{"compound": "trigonal Se", "system": "+3% [0001] uniaxial strain", "method": "PET-MAD-S 1.6+D3(BJ) (machine-learned potential)", "average volume per atom [Å3/atom]": 27.4, "measured": "unstrained Se (P3121): volume 27.26 Å³/atom (diffraction)"}